InPS4 (space group I-4) | vdW-DF3-opt2 | cell volume per atom: 23.9 Å³ per atom [experiment: volume = 23.87 Å³/atom (diffraction)]
Ti₂InC MAX phase | optB88-vdW (remark: the same as without the splitting, since it is a metal in optB88-vdW) | highest Γ-point phonon frequency including LO-TO splitting: 622 cm⁻¹
Cu3Au-type PtCu₃ | r2SCAN+rVV10 | formation energy from the elements: -0.15 eV per atom [experiment: formation enthalpy = -43.2 kJ/mol]
ThSi2-type BaGe₂ | r²SCAN | cell volume per atom: 28.4 Å³ per atom [experiment: volume = 27.76 Å³/atom (diffraction)]
Fe1 Gd1 O3 (space group Pnma, #62) | B3LYP (remark: the highest of several in any direction) | νLO(Γ): 614 cm⁻¹
beta-MgMoO4 (space group C2/m) | revPBE+D3 (remark: D3 may have made this false) | a-axis lattice constant: 10.321 Å | b lattice parameter: 9.315 Å | length of lattice vector c: 7.059 Å | beta: 106.88 degrees
rock-salt LiBr (space group Fm3̄m, #225) | r2SCAN0 | formation energy from the elements: -1.81 eV per atom [experiment: formation enthalpy = -83.9 kcal/mol, or -1.82 eV/atom (NaCl type, 298 K)]
layered LiCoO₂ (space group R3̄m, #166) | optB86b-vdW | B0: 155 GPa [experiment: bulk modulus = 149 GPa (powder, high-pressure X-ray diffraction)]
cubic Rb₂TeBr₆ | PBEsol | a-axis lattice constant: 10.722 Å [experiment: a = 10.713 Å (X-ray diffraction)]
H3 K1 O6 Se2 (space group Pbcn, #60) | revPBE | cell volume per atom: 17.5 Å³ per atom
monoclinic Ga₂O₃ | HSE06 | shear modulus (isotropic average): 79.7 GPa | polycrystalline elastic modulus E: 209 GPa | polycrystalline Poisson's ratio ν: 0.308 | elastic stiffness c11: 245 GPa | elastic stiffness c12: 126 GPa | elastic stiffness c13: 134 GPa [experiment: shear modulus = 79.9 GPa (single crystal, resonant ultrasound spectroscopy), Young's modulus = 261 GPa (β, single crystal, thin suspended crystal, nanomechanical resonator), Poisson's ratio = 0.295 (β, single crystal)]
Mn1 O4 W1 (space group P2/c, #13) | revTPSS (remark: in its own antiferromagnetic order) | magnetic moment: 0.00 Bohr magnetons per atom
CsCl-type LuIr | BLYP | a-axis lattice constant: 3.411 Å [experiment: a = 3.33 Å (CsCl type)]
Cd4 I3 P2 (space group Pbca, #61) | LAK | a-axis lattice constant: 12.978 Å | b lattice parameter: 13.235 Å | length of lattice vector c: 13.061 Å [experiment: a = 12.654, b = 12.89, c = 12.725 Å (diffraction, on the paper's own axes)]
Bi1 Cs1 Ge1 S4 (space group P2₁/c, #14) | HSE06 | formation energy from the elements: -0.72 eV per atom
Cd1 Cs2 Ge3 S8 (space group P2₁2₁2₁, #19) | LDA | formation energy from the elements: -0.72 eV per atom